Computed values

Compound, Symmetry, System, Functional, Atomic volume [Å3/atom], measured
GaAl2AsSb2, Pm, -, PET-OMat-S (machine-learned potential), 27.9, -
V7ZnO12, P-1, -, PBE+U, 10.6, -
InAl3As4, R3m, -, GFN1-xTB (tight binding), 22.7, -
KMgP, P4/nmm, -4.5% biaxial strain in the (110) plane, r2SCAN, 23.2, -
WSn3S8, Imm2, -, PBE+D3(BJ), 21.2, -
FeCoB, Ima2, +3% biaxial strain in the (001) plane, MACE-MPA-0 (machine-learned potential), 9.2, -
In8PAs7, R3, -1.5% uniaxial strain along [1-100], PBE, 26.5, -
Zr2Ti3N5, C2/m, -1.5% biaxial strain in the (001) plane, PET-OMAD-S (machine-learned potential), 10.1, -
Rb2CuSbCl6, P-3m1, -, PBEsol, 27.0, -
In2PAs, P-4m2, at 4 GPa, TPSS, 26.1, -
eulytine (bismuth orthosilicate), -, -1.6% uniaxial strain along [001], PBEsol, 14.1, unstrained Bi4Si3O12 (I-43d): volume 14.38 Å³/atom (diffraction)
LuY, P-6m2, -, LDA, 28.2, -